Computed values

wurtzite ZnS (P6_3mc) (shear strain of +2.4% between the [11-20] and [1-100] directions) was studied in DFT (PBE) (remark: without LO-TO splitting), where its highest phonon wavenumber at q = 0 (without LO–TO splitting) equals 322 cm^-1. Experiment gives unstrained ZnS (F-43m) a highest zone-centre phonon of 277 cm⁻¹ (Raman scattering at room temperature).